Computed values

Task: estimate the r²SCAN result for monoclinic ZnCdS2(010) surface (space group Cm, no. 8) (terminated by ZnCdS2 over ZnCdS2, from the bulk band edges).
Answer: IP 6.2 eV

Q: What does HSE06 give for orthorhombic BiHSe2O6(010) surface (space group Cmc2_1, no. 36) (terminated by O over H, from the bulk band edges)?
A: The IP is 7.7 eV.

Task: estimate the HSE06 result for tetragonal TiZr3O8(001) surface (space group I-42m, no. 121) (terminated by 2 O over 2 Zr, from the bulk band edges).
Answer: IP 8.7 eV

Q: What does r²SCAN give for tetragonal InZn2AgS4(110) surface (space group I-42m, no. 121) (terminated by Zn2S2 over AgInS2, from the bulk band edges)?
A: The IP is 6.2 eV.

Q: What does r2SCAN+U give for tetragonal VZrO4(112) surface (space group I4_1/a, no. 88) (terminated by O over 2 O, from the bulk band edges)?
A: The IP is 5.8 eV.

Task: estimate the r²SCAN result for orthorhombic CdMg2S3(132) surface (space group Fdd2, no. 43) (terminated by CdMg2S3 over CdMg2S3, from the bulk band edges).
Answer: IP 6.7 eV

Q: What does r²SCAN give for the (100) face of C5A3 (Al6Ca5O14) (terminated by CaAl2O4 over 2 O, from the bulk band edges)?
A: The IP is 6.9 eV.

Task: estimate the r2SCAN+rVV10 result for the (011) surface of C8H8Cu2N8 (space group P21/c) (ending in N over N2H, from the bulk band edges).
Answer: IP 5.7 eV

Task: estimate the r2SCAN+U result for the (001) surface of CaCr2O4 (space group Pnma) (ending in O over CaO, from the bulk band edges).
Answer: IP 5.5 eV

Q: What does HSE06 give for the (010) surface of Cs3NaPt2(CN)8·3H2O (space group C2/c) (ending in Pt2C8N6 over 2 N, from the bulk band edges)?
A: The IP is 7.0 eV.

Q: What does r2SCAN+U give for the (001) surface of post-perovskite Fe2O3 (space group Cmcm) (ending in half a plane of FeO over O, from the bulk band edges)?
A: The IP is 6.3 eV.
Experimentally, Fe2O3 (hematite (alpha, corundum type), R-3c) has an ionisation energy of 6.6 eV (film, photoelectron spectroscopy).

Task: estimate the HSE06 result for the (010) surface of BiF3 (space group Pnma) (ending in F over BiF, from the bulk band edges).
Answer: IP 9.3 eV

Task: estimate the HSE06 result for monoclinic CrBa2O4(001) surface (space group P2_1/c, no. 14) (terminated by Ba over O, pattern: 1 of 2 that end so, from the bulk band edges).
Answer: IP 3.3 eV

Task: estimate the HSE06 result for rhombohedral SnGeTe2(0001) surface (space group R-3m, no. 166) (terminated by a half layer of Ge over Te, from the bulk band edges).
Answer: IP 4.2 eV

Task: estimate the r²SCAN result for the (221) surface of LaCuO3 (space group Pm-3m) (ending in half a plane of CuO2 over LaO, from the bulk band edges).
Answer: IP 5.3 eV

Task: estimate the r²SCAN result for tetragonal AlGaCu2S4(110) surface (space group I-4, no. 82) (terminated by CuGaS2 over CuAlS2, from the bulk band edges).
Answer: IP 5.5 eV

Task: estimate the r²SCAN result for tetragonal AgKF4(100) surface (space group I4/mcm, no. 140) (terminated by 2 F over KAg, from the bulk band edges).
Answer: IP 8.5 eV

Q: What does r²SCAN give for the (100) surface of ScRhZn4 (space group F-43m) (ending in Rh over 2 Zn, from the bulk band edges)?
A: The IP is 4.2 eV.

Task: estimate the r²SCAN result for tetragonal Al2ZnS4(001) surface (space group I-4, no. 82) (terminated by a half layer of Al over 2 S, from the bulk band edges).
Answer: IP 8.2 eV

Task: estimate the r2SCAN+rVV10 result for orthorhombic GaNaBr4(100) surface (space group Pnma, no. 62) (terminated by 2 Br over Na, from the bulk band edges).
Answer: IP 7.2 eV

Q: What does r²SCAN give for orthorhombic HfCrCuS4(001) surface (space group Imma, no. 74) (terminated by Cu over Cr2S4, from the bulk band edges)?
A: The IP is 5.4 eV.

Task: estimate the r2SCAN+U result for double perovskite WNiCa2O6(10-1) surface (terminated by O over O, from the bulk band edges).
Answer: IP 6.8 eV

Q: What does r2SCAN+U give for triclinic V2LuO6(001) surface (space group P-1, no. 2) (terminated by O over O and V, from the bulk band edges)?
A: The IP is 6.3 eV.

Task: estimate the r²SCAN result for tetragonal GaMg2CuS4(001) surface (space group I-42m, no. 121) (terminated by a half layer of CuGa over 2 S, from the bulk band edges).
Answer: IP 5.6 eV

Q: What does HSE06 give for the (102) surface of Ag2GaBSe4 (space group I-4) (ending in Se over Ag2GaBSe, from the bulk band edges)?
A: The IP is 6.0 eV.

Task: estimate the r2SCAN+U result for the (010) surface of CaZnFe(AsO4)2(O2) (space group P-1) (ending in Ca (out of CaFe) over O, from the bulk band edges).
Answer: IP 5.8 eV

Task: estimate the r²SCAN result for monoclinic WCuO3F2(001) surface (space group P2_1/m, no. 11) (terminated by a half layer of Cu over 2 F, from the bulk band edges).
Answer: IP 8.3 eV

Q: What does r²SCAN give for orthorhombic AlMgLa3SrO8(100) surface (space group Amm2, no. 38) (terminated by a half layer of O over SrLaAlO2, from the bulk band edges)?
A: The IP is 5.8 eV.

Task: estimate the r²SCAN result for tetragonal Nb2MgO6(110) surface (space group P4_2/mnm, no. 136) (terminated by 2 O over O, from the bulk band edges).
Answer: IP 7.6 eV

Task: estimate the r²SCAN result for the (110) surface of TaBO4 (space group I41/amd) (ending in 2 O over TaB, from the bulk band edges).
Answer: IP 8.6 eV

Task: estimate the HSE06 result for monoclinic VP4(001) surface (space group C2/c, no. 15) (terminated by 2 P over V, from the bulk band edges).
Answer: IP 5.7 eV

Task: estimate the HSE06 result for the (001) surface of Rb2Gd4Cu4S9 (space group C2/m) (ending in S over Gd, from the bulk band edges).
Answer: IP 5.5 eV